| Crystal | Space group | System | Functional | Remark | Result | observed |
|---|---|---|---|---|---|---|
| C31H27NO | P1 | +1.2% biaxial strain parallel to (100) | mTASK | - | computed band gap 2.52 eV | - |
| CaSe | P63/mmc | - | GW (G0W0 from HSE06) | - | computed Eg^dir 3.468 eV | CaSe (NaCl type, Fm-3m): smallest direct gap 4.9 eV (single crystal, 2 K, direct gap at X point) |
| Rb2Au2SeS5 | C2 | - | HSE06 | - | cell volume per atom 31.4 Å3/atom | - |
| Hf10PdPt | C2/m | - | r2SCAN | - | Debye temperature derived from elastic moduli 222.8 K | - |
| KLaZrSnO6 | I-4 | (110) plane strained biaxially by +2%, remaining dimensions unchanged | PBEsol | - | harmonic mean of the directional hole effective masses 1.676 m0; E_strain 12.23 meV per atom; ⟨σ∥⟩ (tension positive) 7.256 GPa | - |
| Pd4Co5Ni | P-6m2 | - | PBEsol | - | density of electronic states g(E) within roughly 0.2 eV on either side of the Fermi level 1.040 states/eV per atom; spin polarization around the Fermi energy -65.10 %; largest atomic spin magnetic moment 1.848 Bohr magnetons | - |
| Cs3AsO2S2 | Imm2 | - | PBEsol | - | ΔHf -1.28 eV atom⁻¹ | - |
| Sn4Se3Te | - | 2D sheet | PBEsol+SOC | doubtful: it includes the strain energy of another functional's geometry | ΔHf -0.30 eV atom⁻¹ | - |
| Ti4Mo3 | Cm | - | PET-MAD-S 1.6 (machine-learned potential) | - | ΔHf -0.12 eV atom⁻¹ | - |
| Nb6InGa | Pm-3 | +2.4% strain along [111], no Poisson relaxation | r2SCAN | doubtful: the cells may differ in a second way, such as a distortion that only some of them made, so their differences needn't come from the stated change | density of electronic states g(E) within roughly 0.2 eV on either side of the Fermi level 1.292 states/eV per atom; E_strain 3.445 meV per atom | - |
| CsScH2P2O8 | P2_1/c | +4.5% [100] uniaxial strain | r2SCAN+D3(BJ) | without LO-TO splitting | highest Γ-point phonon frequency 3633 cm^-1 | - |
| Eu3SnSeTe3 | R3m | - | r2SCAN | - | cell volume per atom 33.3 Å3/atom | - |
| In2Al4P5Sb | P3m1 | - | PET-MAD-S 1.6 (machine-learned potential) | - | cell volume per atom 23.6 Å3/atom | - |
| ZrMnPt2 | Pmmm | - | r2SCAN-L | not the ground state | total magnetic moment per atom 0.00 Bohr magnetons per atom | - |
| PuCo2Si2 | Fmmm | - | PBEsol | - | length of lattice vector a 5.387 Å; b-axis lattice constant 5.398 Å; length of lattice vector c 9.745 Å; density 9.801 g/cm^3; ⟨dNN⟩ 2.395 Å; distance from silicon to the closest atom in its first coordination shell 2.253 Å | - |
| LaPtIn4Ga2 | P4/mmm | - | r2SCAN | - | cell volume per atom 22.9 Å3/atom | - |
| Ag2TiS3 | Cmc2_1 | - | r2SCAN | - | average electron effective mass 0.93 m0 | - |
| HfPdFeGa | I-4m2 | +3.6% [001]/[110] shear strain | rev-vdW-DF2 | - | total magnetic moment per atom 0.00 Bohr magnetons per atom | - |
| W2MnPtNi2 | P4mm | -1.6% biaxial strain parallel to (100) | SOGGA | - | total magnetic moment per atom 0.00 Bohr magnetons per atom | - |
| alpha-cristobalite SiO2 | P41212 | - | PBEsol | - | cell volume per atom 15.0 Å3/atom | volume 14.36 Å³/atom (301 K, diffraction) |
| NbW2O6 | P4_2/mnm | - | r2SCAN | - | cell volume per atom 11.3 Å3/atom | - |
| Li2BaPH | Cmcm | - | r2SCAN | - | cell volume per atom 17.7 Å3/atom | - |
| Pd2AuBi4 | R-3m | - | MACE-MPA-0 (machine-learned potential) | - | cell volume per atom 25.8 Å3/atom | - |
| BiGaWO6 | P312 | - | HSE06 | doubtful: two programs disagree under PBEsol | ΔHf -1.81 eV atom⁻¹ | - |